Task: estimate the PBE+U result for PbFe2F6 [Fddd].
Answer: volume 15.8 Å³ per atom

Q: What does r2SCAN with independent particles and HSE06's gap give for SrCu2O2 [I41/amd] (gap: HSE06, wavelength: 589, thickness: 500)?
A: The electronic permittivity by independent particles is 4.96.

Task: estimate the r2SCAN+U result for AlCrVO7 [P1].
Answer: density 3.23 g/cm³ and energy above competing phases 27 meV/atom

Q: What does r2SCAN give for Li2TiCl4 [Imma]?
A: The net magnetic moment is 0.00 μB per atom.

Q: What does PBE give for Fe4Co9 [R-3m]?
A: The volume is 11.6 Å³ per atom.

Q: What does PBE give for Mg2VNi3Sb3 [Imm2]?
A: The net magnetic moment is 0.00 μB per atom.

Q: What does r2SCAN+rVV10 give for Eu2SiO4 [C2221]?
A: The formation energy is -3.23 eV per atom.

Q: What does r2SCAN give for Nb4Co7Ga2Ge2 [Fmm2]?
A: The density is 8.81 g/cm³, the cohesive energy is 5.12 eV/atom and the states at Fermi level is 0.145 per eV per atom.

Q: What does r2SCAN+U give for Rb2MnGeCl6 [Fm-3m]?
A: The volume is 27.4 Å³ per atom.

Task: estimate the HSE06 result for Cs2PbTa2O7 [R-3m].
Answer: calculated band gap 4.75 eV

Q: What does r2SCAN+U give for Fe2P2O7 [Pmn21]?
A: The density is 2.64 g/cm³ and the energy above competing phases is 81 meV/atom.

Q: What does r2SCAN+rVV10 give for MoO2Cl2 [Fmm2]?
A: The volume is 20.9 Å³ per atom.

Q: What does PBE give for BaZnO2 [P3121]?
A: The net magnetic moment is 0.00 μB per atom.

Task: estimate the r2SCAN result for wurtz-kesterite Li2ZnSnS4.
Answer: formation energy -1.05 eV per atom

Q: What does HSE06 give for Li3TaO4 [C2/c]?
A: The calculated band gap is 6.15 eV.
As measured, Li3TaO4 (alloy, Fm-3m) has a band gap of 4.65 eV.

Task: estimate the r2SCAN result for Ra2ScNbO6 [Fm-3m].
Answer: density 7.87 g/cm³, energy above competing phases -76 meV/atom and cohesive energy 6.37 eV/atom

Q: What does HSE06 give for Fe2Ge2O7 [C2/m]?
A: The net magnetic moment is 0.00 μB per atom.

Task: estimate the PBE result for VCr4ReAs2 [P-4m2].
Answer: density 9.73 g/cm³, energy above competing phases 150 meV/atom, cohesive energy 4.50 eV/atom and states at Fermi level 0.84 per eV per atom

Task: estimate the PBE result for LiCrVCl6 [P-31c].
Answer: net magnetic moment 0.67 μB per atom

Q: What does r2SCAN+rVV10 give for ZnSi4P4Br2 [Pm]?
A: The shear modulus is 27 GPa and the Young's modulus is 68 GPa.

Task: estimate the r2SCAN+U, with Yb³⁺ and U = 5 eV result for YbAl2O4Cl [P4/mmm] (U: 5, valence: 3).
Answer: position of the highest filled 4f level by r2SCAN+U -3.3 eV and position of the lowest empty 4f level by r2SCAN+U 2.5 eV

Task: estimate the r2SCAN+U result for Na4NiOF4 [Pmmn].
Answer: volume 11.4 Å³ per atom

Q: What does PBE give for NaHgSBr [Pmma]?
A: The volume is 28.7 Å³ per atom.

Task: estimate the HSE06 result for Cs2CdRuTe4 [I-42m].
Answer: calculated band gap 0.77 eV